Computed values

formula  symmetry  system  measured  functional  remark  ΔH_f [eV/atom]
Cd2Sn2AsP3  C2  -  -  PET-OMAD-S (machine-learned potential)  -  -0.1
ScBi2FeO6  R3  -  -  r²SCAN  not the ground state  -2.0
TaSnSe2S2  Pm  -  -  PBE+D3(BJ)  -  -0.7
ordered Al0.75Ga0.25Te  I-42m  -  -  PET-OMAD-S (machine-learned potential)  -  -0.1
rock salt NbC  Fm-3m  -  formation enthalpy -140.7 kJ/mol, or -0.7291 eV/atom (298 K)  PET-OMat-S (machine-learned potential)  -  -0.5
HfZr2N3  P-3m1  -  -  PET-MAD-S 1.6 (machine-learned potential)  -  -2.0
β-Nb2N  -  -  formation enthalpy -255.6 kJ/mol (298.15 K, combustion bomb calorimetry)  r²SCAN  doubtful: it includes the strain energy of another functional's geometry  -1.1
CsCl-type IrAl  -  -  formation enthalpy -185 kJ/mol (give or take 0.018, by direct synthesis calorimetry)  PBE  doubtful: it includes the strain energy of another functional's geometry  -0.9
hexagonal GaTe  P63/mmc  -  GaTe (C2/m): formation enthalpy -78 kJ/mol, or -0.40421 eV/atom (298 K, calorimetry)  PBE+D3(BJ)  -  -0.3
CaNi2O4  I41/a  -  -  r²SCAN  -  -1.7
B20 NiSi  -  -  NiSi (Pnma): formation enthalpy -20.6 kcal/mol, or -0.447 eV/atom (298 K)  PBE  doubtful: it includes the strain energy of another functional's geometry  -0.4
Pt3TeSe5  P3m1  -  -  r²SCAN  doubtful: it includes the strain energy of another functional's geometry  -0.4
Lu3AlO6  R-3  -  -  LDA  -  -3.8
Ni3Ga4  C2/m  -  -  MACE-MPA-0 (machine-learned potential)  -  -0.3
ordered Hg0.375Zn0.625Se  Pm  -  -  PBE+D3(BJ)  doubtful: it includes the strain energy of another functional's geometry  -0.4
ZrSnS2Se2  Pm  -  -  PBE+D3(BJ)  -  -0.9
Sb3Al3P2As4  Cm  -  -  rev-vdW-DF2  -  -0.2
ordered Cd0.2Hg0.8Te  R3m  -  -  PBEsol  -  -0.2
HfVSe4  P2/m  sheet, 1 layer  -  PET-OMat-S (machine-learned potential)  doubtful: it includes the strain energy of another functional's geometry  -1.0
InAl2As2Sb  Imm2  -  -  LDA  doubtful: it includes the strain energy of another functional's geometry  -0.3
TaRhTe2S2  -  2D form  -  r2SCAN+rVV10  doubtful: it includes the strain energy of another functional's geometry  -0.7
ordered InAs0.25P0.75  P-43m  -  -  LDA  -  -0.2
rock-salt LuBi  Fm-3m  -  -  MACE-MPA-0 (machine-learned potential)  -  -0.7
ordered Bi2Se1.5S1.5  P2/m  -  -  LDA  -  -0.4